First-principles data

crystal & symmetry & case & method & remark & result & experiment \\
\hline
Nb & Im-3m & - & DFT-PBE & - & DOS within ~0.2 eV of E_F 1.535 states/eV per atom; average v_F 5.536 10⁵ m/s & - \\
hafnium titanium silicide (HfTiSi₂) & #65 & at 20 GPa & DFT-PBEsol & - & DOS within ~0.2 eV of E_F 0.435 states/eV per atom & - \\
lutetium niobium selenide (LuNbSe₄) & #187 & -1% biaxial strain in the (0001) plane & r²SCAN+D3(BJ) & - & DOS within ~0.2 eV of E_F 1.005 states/eV per atom & - \\
Hg2SeTe & Amm2 & on the lattice of Cd2SeTe & DFT-PBE & - & DOS within ~0.2 eV of E_F 0.382 states/eV per atom; average v_F 5.924 10⁵ m/s & - \\
copper antimony diselenide & #160 & at 2 GPa & RPBE & - & DOS within ~0.2 eV of E_F 0.456 states/eV per atom; average v_F 3.990 10⁵ m/s & - \\
lanthanum ruthenium aluminum oxide (La₂RuAlO₆) & #123 & at 5 GPa & DFT-PBE & - & DOS within ~0.2 eV of E_F 0.302 states/eV per atom; spin polarisation in the vicinity of the Fermi level -23.60 %; largest atomic spin magnetic moment 0.483 μB & - \\
Ni3Ag3Sn2 & P-4m2 & -3% biaxial strain in the (110) plane, other dimensions held & DFT-PBE & - & DOS within ~0.2 eV of E_F 0.488 states/eV per atom & - \\
hafnium molybdenum nitride (HfMoN₂) & #187 & - & DFT-PBEsol & - & DOS within ~0.2 eV of E_F 0.615 states/eV per atom & - \\
SnHfSe₂Te₂ & - & sheet & DFT-PBE & doubtful & DOS within ~0.2 eV of E_F 0.193 states/eV per atom & - \\
molybdenum monocarbide & #194 & on the lattice of MoN & DFT-PBEsol & - & DOS within ~0.2 eV of E_F 0.353 states/eV per atom; average v_F 3.751 10⁵ m/s & - \\
cadmium tin oxide (CdSnO₂) & #129 & at 3 GPa & SCAN & - & DOS within ~0.2 eV of E_F 0.170 states/eV per atom & - \\
bct Sn & I4/mmm & - & DFT-r2SCAN & doubtful: it relaxed to a cell whose proportions differ from the given one's by over 8% & DOS within ~0.2 eV of E_F 0.504 states/eV per atom; average v_F 15.96 10⁵ m/s; Hill shear modulus 11.51 GPa; Hill-averaged Young's modulus 32.07 GPa; c11 59.71 GPa; c12 37.65 GPa & Sn (I41/amd): Young's modulus 44.3 GPa (tensile); Sn (β, I41/amd): shear modulus 18.4 GPa (293 K) \\
CoNi3B2 & Fmm2 & +1.5% biaxial strain in the (001) plane & DFT-r2SCAN & - & DOS within ~0.2 eV of E_F 0.592 states/eV per atom; spin polarisation in the vicinity of the Fermi level -18.51 %; largest atomic spin magnetic moment 1.414 μB & - \\
ZrWS4 & P-6m2 & +1% biaxial strain in the (0001) plane & GFN1-xTB (tight binding) & doubtful: it relaxed to a cell whose proportions differ from the given one's by over 8% & DOS within ~0.2 eV of E_F 0.191 states/eV per atom; energy difference ΔE with respect to the unstrained lattice 2.235 meV/atom; mean in-plane normal stress in the tension-positive convention 1.858 GPa & - \\
TaNbW2C4 & P2/m & +1% biaxial strain in the (100) plane, other dimensions held & DFT-PBE & - & DOS within ~0.2 eV of E_F 0.426 states/eV per atom; energy difference ΔE with respect to the unstrained lattice 5.033 meV/atom; mean in-plane normal stress in the tension-positive convention 7.427 GPa & - \\
ZrAg5Sn2 & Pmm2 & - & DFT-r2SCAN & - & DOS within ~0.2 eV of E_F 0.426 states/eV per atom & - \\
hafnium titanium niobium nitride (HfTi₂NbN₄) & #10 & - & rev-vdW-DF2 & - & DOS within ~0.2 eV of E_F 0.428 states/eV per atom & - \\
tantalum germanide (TaGe) & #216 & - & DFT-PBE & - & DOS within ~0.2 eV of E_F 0.828 states/eV per atom; average v_F 3.788 10⁵ m/s & - \\
In2SSeTe & R3m & on the lattice of Sb2SSeTe & PBE+D3 & - & DOS within ~0.2 eV of E_F 0.244 states/eV per atom & - \\
HfPtCl6 & P312 & at 3 GPa & DFT-PBE & - & DOS within ~0.2 eV of E_F 0.821 states/eV per atom & - \\
erbium tantalum carbide (ErTaC₂) & #166 & - & WC & - & DOS within ~0.2 eV of E_F 3.414 states/eV per atom; average v_F 0.514 10⁵ m/s; spin polarisation in the vicinity of the Fermi level -94.26 %; largest atomic spin magnetic moment 2.732 μB & - \\
Pb5C3Ge2 & Imm2 & - & DFT-r2SCAN & - & DOS within ~0.2 eV of E_F 0.116 states/eV per atom & - \\
B2 CoTi & #221 & - & DFT-PBEsol & - & DOS within ~0.2 eV of E_F 1.088 states/eV per atom; average v_F 3.279 10⁵ m/s; largest atomic spin magnetic moment 0.724 μB & - \\
LiAg & R-3m & - & vdW-DF-cx & - & DOS within ~0.2 eV of E_F 0.322 states/eV per atom; average v_F 10.35 10⁵ m/s & - \\
VNb₄C₂N₃ & #187 & - & DFT-PBEsol & - & DOS within ~0.2 eV of E_F 0.488 states/eV per atom & - \\
cobalt metal & #225 & - & DFT-PBEsol & - & DOS within ~0.2 eV of E_F 1.119 states/eV per atom; average v_F 3.872 10⁵ m/s; spin polarisation in the vicinity of the Fermi level -73.21 %; Hill shear modulus 118.9 GPa; Hill-averaged Young's modulus 305.8 GPa; c11 335.1 GPa & Young's modulus 199.7 GPa (β (fcc), 298 K), C11 225 GPa (298 K); Co (P63/mmc): shear modulus 77.47 GPa (averaged experimental value referred to 0 K) \\
Ru-Co-Al compound RuCoAl & #63 & +1% biaxial strain in the (001) plane & DFT-PBEsol & - & DOS within ~0.2 eV of E_F 0.933 states/eV per atom; spin polarisation in the vicinity of the Fermi level -18.46 %; largest atomic spin magnetic moment 1.535 μB; energy difference ΔE with respect to the unstrained lattice 2.903 meV/atom; mean in-plane normal stress in the tension-positive convention 3.886 GPa & - \\
Pt-Ir-Al compound PtIr₂Al₆ & #47 & +1% biaxial strain in the (001) plane & DFT-PBE & - & DOS within ~0.2 eV of E_F 0.409 states/eV per atom & - \\
Ru-Cu-Ag compound RuCuAg & #107 & +1% biaxial strain in the (110) plane & WC & - & DOS within ~0.2 eV of E_F 0.884 states/eV per atom; average v_F 3.954 10⁵ m/s & - \\
WS & P-6m2 & - & DFT (LDA) & - & DOS within ~0.2 eV of E_F 0.815 states/eV per atom; average v_F 6.021 10⁵ m/s & - \\
tantalum tungsten nitride (TaW₂N₃) & #187 & -1% biaxial strain in the (0001) plane & DFT (LDA) & - & DOS within ~0.2 eV of E_F 0.393 states/eV per atom; energy difference ΔE with respect to the unstrained lattice 4.842 meV/atom; mean in-plane normal stress in the tension-positive convention -7.536 GPa & - \\
Pb₄C₃Ge & #115 & +2% biaxial strain in the (001) plane & DFT-PBEsol & - & DOS within ~0.2 eV of E_F 0.191 states/eV per atom; mean in-plane normal stress in the tension-positive convention 1.876 GPa & - \\